Task: estimate the rVV10 result for HgBr2 (P3m1).
Answer: lowest optical phonon frequency at Γ (imaginary shown as negative) 13.52 1/cm

Task: estimate the GGA-PBEsol result for NbTi$_{2}$Ge$_{3}$ (P$\bar{6}$m2).
Answer: cell volume per atom 16.0 A^3/atom

Q: What does r²SCAN give for RbTaF3 (Pm-3m)?
A: The lattice parameter along the a axis is 4.309 Å, the ρ$_{calc}$ is 6.713 g/cc, the average nearest-neighbor distance is 2.333 Å, the minimum first-shell coordination distance d$_{min}$ of F is 2.154 Å and the d$_{max}$ from F to its first coordination shell is 2.154 Å.

Q: What does WC+SOC give for GaZn$_{2}$Ti$_{3}$ (P4/mmm)?
A: The density of states within about 0.2 eV of the Fermi energy is 0.968 states/eV per atom.

Task: estimate the MACE-MPA-0 (machine-learned potential) result for GaIn$_{5}$P$_{4}$Sb$_{2}$ (C222) (+0.5% uniaxial strain along [010]) (remark: without LO-TO splitting).
Answer: highest optical phonon frequency at Γ 306 1/cm

Q: What does GFN1-xTB (tight binding) give for GaAl3PAs3 (Cm) (-0.5% biaxial strain in the (010) plane)?
A: The strain energy per atom is 0.424 meV atom⁻¹ and the average in-plane normal stress (+ tensile, − compressive) is -0.618 GPa.

Q: What does GFN1-xTB (tight binding) give for AlGa$_{3}$As$_{3}$Sb (R3m) (+3.6% shear strain between [0001] and [1-100])?
A: The lowest optical phonon frequency at Γ (imaginary shown as negative) is 15.91 1/cm.

Task: estimate the r2SCAN+D3(BJ) result for SnMgBr$_{6}$ (R$\bar{3}$) (-3% biaxial strain in the (0001) plane).
Answer: lowest optical phonon frequency at Γ (imaginary shown as negative) 55.75 1/cm, ⟨ε$_{∞}$⟩ 4.644 and isotropically averaged refractive index n(λ → ∞) 2.155

Task: estimate the GGA-PBEsol result for CdNa$_{2}$GeSeS$_{3}$ (Cm).
Answer: enthalpy of formation -0.76 eV/atom

Q: What does MGGAC give for Co$_{3}$Si (Pm$\bar{3}$m) (+0.75% biaxial strain in the (111) plane)?
A: The density of states within about 0.2 eV of the Fermi energy is 1.291 states/eV per atom, the average Fermi velocity is 2.472 10⁵ m/s, the spin polarisation in the vicinity of the Fermi level is -67.39 % and the maximum atom-resolved spin moment is 1.656 μB.

Q: What does HSEsol give for Zn$_{2}$HgMg$_{2}$Te$_{5}$ (R3m)?
A: The theoretical band gap is 1.37 eV.

Q: What does GGA-PBEsol give for Al$_{7}$Ru (P4/mmm)?
A: The bulk modulus B is 112 GPa.

Task: estimate the r²SCAN result for La3YS6 (P3m1).
Answer: lowest optical phonon frequency at Γ (imaginary shown as negative) 53.60 1/cm, ⟨ε$_{∞}$⟩ 6.256, isotropically averaged refractive index n(λ → ∞) 2.501 and n$_{e}$ − n$_{o}$ -0.040

Q: What does HSE give for Ru$_{4}$ZrMg (F$\bar{4}$3m) (on the lattice of MgZrFe4)?
A: The lowest optical phonon frequency at Γ (imaginary shown as negative) is 54.16 1/cm.

Task: estimate the HISS result for Mg2Cd3S5 (Imm2) (+1% biaxial strain in the (100) plane).
Answer: theoretical band gap 3.12 eV

Q: What does r²SCAN give for HAlO$_{2}$ (R3m)?
A: The cell volume per atom is 7.8 A^3/atom.
In the lab, HAlO2 (Pnma) shows a volume of 7.38 Å³/atom (diffraction).